Calculated properties

Mg3Zn3S5Se (P3m1); LAK; conduction-band effective mass: 0.26 m0
ordered WS1.5Se0.5, 2D sheet, biaxial strain ε∥ = +1%; GFN1-xTB (tight binding); conduction-band effective mass: 0.39 m0
SrSnO2S (P4/mmm), under 3 GPa; PET-OMat-S (machine-learned potential); volume: 17.1 A^3/atom
AuCuIn4 (I422); MACE-MPA-0 (machine-learned potential); bulk modulus: 60 GPa
TiSiC2 (R3m); optB88-vdW; conduction-band effective mass: 0.79 m0
thallium hexachlorostannate (Fm-3m); DFT (PBEsol); volume: 26.7 A^3/atom; vs measured: volume 27.53 Å³/atom (diffraction)
GePb3C3Sn (Pm); DFT (PBEsol); volume: 20.7 A^3/atom
cubic lead titanium oxide, initial space group: Pm-3m; DFT (r2SCAN); calculated energy band gap: 1.90 eV
HfTaMo2 (P4/mmm), keeping the TiTaMo2 lattice; DFT (PBEsol); electronic density of states near the Fermi level (within about 0.2 eV): 1.021 states/eV per atom; mean Fermi speed: 5.407 10⁵ m/s; polarization-averaged intraband plasma energy: 8.421 eV; in-plane Drude plasma frequency: 8.413 eV; intraband plasma frequency ωp (E ∥ c): 8.438 eV; ⟨ρλ⟩ (orientational average): 4.929 10⁻¹⁶ Ω m²
Li2TaVO6 (R-3); DFT (PBE); volume: 10.1 A^3/atom
CrVO4-type PVO4 (Cmcm), moments aligned ferromagnetically; DFT (PBEsol); electronic density of states near the Fermi level (within about 0.4 eV): 0.456 states/eV per atom; spin polarisation in the vicinity of the Fermi level: 99.97 %; largest on-site spin moment: 1.869 Bohr magnetons; vs measured: PVO4 (Cmcm): ordered moment 0.8 μB (for V, at 2 K, by neutron diffraction, on a powder)
Cd3STe2 (Cm), +2.4% biaxial strain in the (001) plane; DFT (r2SCAN); maximum distance from S to its first-shell neighbors: 2.678 Å; (001) out-of-plane strain: -2.073 %
Cs2V5O13 (I4mm); DFT (r2SCAN); largest on-site spin moment: 0.880 Bohr magnetons
wurtzite lithium fluoride (P6_3mc); WC; calculated energy band gap: 7.67 eV; vs measured: LiF (Fm-3m): band gap 14.2 eV
Pb2HfTiO6 (Fm-3m), (001) in-plane biaxial strain of +2%, no out-of-plane cell relaxation; DFT (LDA) (remark: doubtful); conduction-band effective mass: 0.26 m0
CaLaRu2O6 (Fm-3m); DFT (PBEsol) (remark: doubtful: it includes the strain energy of another functional's geometry); heat of formation: -1.90 eV per atom
SrCaPt3O8 (R3m); MACE-MPA-0 (machine-learned potential); elastic stiffness coefficient c44: 26.28 GPa; Hill-averaged Poisson ratio: 0.352; longitudinal sound velocity vl (polycrystalline): 4.610 km s⁻¹; transverse acoustic velocity vT in polycrystalline form: 2.206 km s⁻¹; elastic-constant Debye temperature TD: 305.5 K
KSn2Br5 (I4/mcm), keeping the KSn2I5 lattice; DFT (r2SCAN); mean nearest-neighbour distance: 2.901 Å; avg. 1NN shell distance (Br site): 2.966 Å
Sn3GeSi2N8 (Pm); DFT (PBEsol); length of lattice vector a: 8.170 Å; lattice parameter b: 3.173 Å; lattice parameter c: 8.273 Å; crystallographic density Dx: 5.233 g/cm³; mean nearest-neighbour distance: 1.834 Å; β angle of the conventional unit cell: 118.0 degrees
Ga3SeS2 (C2/m), (010) in-plane biaxial strain of +1.6%, no out-of-plane cell relaxation; DFT (LDA); harmonic average of the effective mass of holes over crystal directions: 0.319 m0
PtCo2Ni (P3m1); DFT (PBEsol); heat of formation: 0.02 eV per atom
Cu2Ru2AsSb (P4mm); PET-OMat-S (machine-learned potential); heat of formation: -0.03 eV per atom
Y2PtZn (P4/mmm); BLYP; heat of formation: -0.95 eV per atom
HfZr2Ti2N5 (R-3m), under uniaxial strain of +2% in the [0001] direction; LDA (VWN); electronic density of states near the Fermi level (within about 0.2 eV): 0.362 states/eV per atom
WSSe, 2D sheet; DFT (LDA); average in-plane Young's modulus Y2D: 141.3 N/m
Pb2SiGe3 (P3m1); r2SCAN+rVV10; volume: 27.9 A^3/atom
mercury(II) sulfate (F-43m); r2SCAN+rVV10; lowest zone-centre optic mode frequency (negative when imaginary): -144.0 cm-1
BaMg2Pb2 (P4/nmm); DFT (PBEsol); length of lattice vector a: 4.935 Å; lattice parameter c: 12.22 Å; crystallographic density Dx: 6.699 g/cm³; mean nearest-neighbour distance: 3.065 Å; shortest bond length from Ba to its first coordination sphere: 3.756 Å; maximum distance from Ba to its first-shell neighbors: 3.941 Å; vs measured: a = 5, c = 12.11 Å (CaBe2Ge2 type, X-ray diffraction), density 6.5 g/cm³ (CaBe2Ge2 type, measured density)
WTaSi (Cmcm); DFT (PBEsol); electronic density of states near the Fermi level (within about 0.2 eV): 0.518 states/eV per atom
TiMoCN (P3m1); DFT (PBEsol); volume: 10.0 A^3/atom
Fe2IrAl (P4/mmm); DFT (LDA); electronic density of states near the Fermi level (within about 0.2 eV): 1.414 states/eV per atom; mean Fermi speed: 2.419 10⁵ m/s; spin polarisation in the vicinity of the Fermi level: -21.73 %; largest on-site spin moment: 0.648 Bohr magnetons
CrNbS4 (Cmmm), ↑↓↑↓ spin stacking of (110) planes; DFT (PBEsol); volume: 17.1 A^3/atom